crystal	space group	system	functional	remark	result	experiment
tetragonal MnIr2Co	I-4m2	-	MACE-MPA-0 (machine-learned potential)	-	bulk modulus K 253 GPa	-
ZrSnS3Se	Cm	-	DFT (r2SCAN)	doubtful: it includes the strain energy of another functional's geometry	ΔH_f -1.06 eV atom⁻¹	-
rhombohedral Au5Sn	R32	In substitutional on Sn, 1 in 4	hybrid DFT (HSE06)	-	electronic density of states near the Fermi level (within about 0.4 eV) 0.237 states/eV per atom	-
tetragonal MgInAl	P4/nmm	(100) facet, 10.8 Å film	DFT (PBEsol)	-	theoretical energy band gap 0.00 eV	-
orthorhombic tin(II) sulfide	P2_12_12_1	-	SevenNet-0 (machine-learned potential)	-	volume per atom 26.0 A^3/atom	SnS (Pnma): volume 24.54 Å³/atom (diffraction)
rhombohedral Sc4Rh2Ga	R-3m	(0001) facet, 7.3 Å film	DFT (r2SCAN)	-	average nearest-neighbour interatomic distance 2.757 Å; film thickness measured between the outermost atomic centers 5.586 Å; minimum atomic pair distance r_min 2.729 Å	-
orthorhombic Fr2CdSe2	Ibam	Ga substitutional on Cd, 1 in 6	hybrid DFT (HSE06)	-	theoretical widest DOS gap near the Fermi level E_F 1.996 eV; theoretical energy separation between the highest filled and lowest empty states 0.000 eV	-
tetragonal Sc5CoAg4	P4/mmm	-	DFT (PBEsol)	-	aggregate shear-wave velocity V_S 2.294 km/s; Debye temperature from elastic wave velocities 290.7 K	-
trigonal GaGeO3	P-31m	-	DFT (LDA)	doubtful: it includes the strain energy of another functional's geometry	ΔH_f -1.93 eV atom⁻¹	-
hexagonal Co3AgCu3	P6_3mc	-	TM	doubtful: it includes the strain energy of another functional's geometry	ΔH_f 0.19 eV atom⁻¹	-
hexagonal Ti2Co3Ge	P6_3/mmc	-	DFT (r2SCAN)	-	electronic density of states near the Fermi level (within about 0.4 eV) 1.038 states/eV per atom	-
Pd8Au	I4/mmm	(100) surface, 8.3 Å film	DFT (PBEsol)	-	surface energy σ 1.97 J/m²	-
Ba2Pt3Zn6	P31m	neutral Zn interstitial, 33-atom cell, from the pure elements	DFT (r2SCAN)	-	formation energy -0.12 eV	-
monoclinic Ca2PtAu	P2_1/m	-	SCAN+rVV10	doubtful: it includes the strain energy of another functional's geometry	ΔH_f -1.00 eV atom⁻¹	-
orthorhombic HgZn4STe4	Imm2	-	DFT (PBEsol)	-	theoretical smallest valence-to-conduction band gap at the same k-point 0.620 eV	-
monoclinic SnGeO4	C2/m	neutral Ge vacancy, 36-atom cell	r²SCAN+rVV10	-	net spin magnetisation per cell 4 μB; largest local spin magnetic moment μ_spin 0.807 μB	-